Computed values

PtNiCu2 (I4/mmm) was studied in vdW-DF2, where its volume equals 14 Å³/atom.

AlAg₂LaMg (I4̄m2) was studied in PBEsol, where its volume equals 22 Å³/atom.

Within LDA, AgPS (Pnma) (under an applied pressure of 4.5 GPa) is found to have a volume of 19 Å³/atom.

Within MS0, BiSnAu (F4̄3m) is found to have a volume of 26 Å³/atom.

Within HSEsol, cubic Laves phase Cr₂Nb is found to have a volume of 13 Å³/atom. Experiment gives it a volume of 14.13 Å³/atom (diffraction).

InGaAsP (P-4m2) (+0.75% uniaxial strain along [001]) was studied in r2SCAN+D3(BJ)-ATM, where its volume equals 24 Å³/atom.

Within r2SCAN+D3(BJ), Ga₄SrBa (F4̄3m) is found to have a volume of 23 Å³/atom.

Within rMS-RPBEl, ZnSiN₂ (R3̄m) (under uniaxial strain of -0.5% in the [112̄0] direction) is found to have a volume of 9 Å³/atom.

Within r²SCAN, MgAuF4 (P21/c) is found to have a volume of 12 Å³/atom.

Within MS-PBEl, L10 MnPd (P4/mmm) is found to have a volume of 15 Å³/atom. When MnPd (P4/mmm) is measured, the volume is 14.84 Å³/atom (diffraction).

Within vdW-DF2, SnCuNa₂Cl₆ (R3) is found to have a volume of 26 Å³/atom.

Mg3CdTe4 (P-43m) (-0.5% uniaxial strain along [111]) was studied in WC, where its volume equals 34 Å³/atom.

Within optPBE-vdW, boehmite (HAlO₂) (Cmc2₁) is found to have a volume of 8 Å³/atom. In experiments on HAlO2 (Cmc21), the volume is 8.16 Å³/atom (diffraction).

Ge₅Si (P3m1) was studied in r2SCAN-L, where its volume equals 23 Å³/atom.

AlSc₂Si₂ (Immm) was studied in r²SCAN, where its volume equals 17 Å³/atom.

Within PET-OMAD-S (machine-learned potential), CoMgGe (P4/nmm) (-0.75% equibiaxial strain in (001)) is found to have a volume of 15 Å³/atom.

PdNiTi₄ (P4/mmm) was studied in PET-OMat-S (machine-learned potential), where its volume equals 15 Å³/atom.

Within TM, Hf4AlPb (I422) is found to have a volume of 21 Å³/atom.

CdZnSSe (Cm) (under an applied pressure of 0.5 GPa) was studied in Stillinger-Weber (force field), where its volume equals 24 Å³/atom.

In₄AsBi₃ (P4̄3m) was studied in PBEsol, where its volume equals 35 Å³/atom.

Cd₂Rh (P4/mmm) was studied in HSE06, where its volume equals 21 Å³/atom.

Within PBEsol, Cu₄IrRh (P4/mmm) is found to have a volume of 12 Å³/atom.

Cr₄TaTi (F4̄3m) (-2% equibiaxial strain in (110)) was studied in PBEsol, where its volume equals 13 Å³/atom.

RbBaSb (P63/mmc) was studied in HSEsol, where its volume equals 39 Å³/atom.

NaICl2 (C2/c) was studied in MS-B86bl, where its volume equals 36 Å³/atom.

YSeF (P4/nmm) was studied in r2SCAN+D3(BJ), where its volume equals 17 Å³/atom. In the lab, YSeF (Pnma) shows a volume of 21.28 Å³/atom (diffraction).

Within r²SCAN, K₄SeTe (P4/mmm) is found to have a volume of 42 Å³/atom.

Within r²SCAN, YCoZnAl2 (I4mm) is found to have a volume of 17 Å³/atom.

In5Ga2P5As2 (R3m) (-0.75% biaxial strain in the (0001) plane) was studied in PBEsol, where its volume equals 24 Å³/atom.

Within mBEEF, TiPdB (P-3m1) is found to have a volume of 12 Å³/atom.

SnGaAlMgAs₄ (I4̄) (under an applied pressure of 4 GPa) was studied in N12, where its volume equals 23 Å³/atom.

SnTiO₄ (I4̄m2) (1:1 superlattice) was studied in LDA, where its volume equals 13 Å³/atom.